Calculated properties

When LiSrAlN$_{2}$ (P2$_{1}$/c, no. 14) is calculated with an estimate of Ce³⁺'s light (r2SCAN+U ΔSCF and a learned potential's force constants), the estimated Stokes shift of the Ce³⁺ emission is 0.30 eV and the estimated bandwidth of each component of the Ce³⁺ emission doublet at 300 K is 228 meV.

When LaLuB$_{2}$O$_{6}$ (P2$_{1}$/c, no. 14) is calculated with an estimate of Ce³⁺'s light (r2SCAN+U ΔSCF and a learned potential's force constants), the estimated Stokes shift of the Ce³⁺ emission is 0.30 eV and the estimated bandwidth of each component of the Ce³⁺ emission doublet at 300 K is 228 meV.

When LiCaAlN$_{2}$ (P$\bar{1}$, no. 2) is calculated with an estimate of Ce³⁺'s light (r2SCAN+U ΔSCF and a learned potential's force constants), the estimated Stokes shift of the Ce³⁺ emission is 0.21 eV and the estimated bandwidth of each component of the Ce³⁺ emission doublet at 300 K is 198 meV.

We ran an estimate of Ce³⁺'s light (PBEsol ΔSCF and a learned potential's force constants) on BaSr(CN$_{2}$)$_{2}$ (P4/nbm, no. 125) and found that its estimated Stokes shift of the Ce³⁺ emission is 0.43 eV and its estimated bandwidth of each component of the Ce³⁺ emission doublet at 300 K is 269 meV.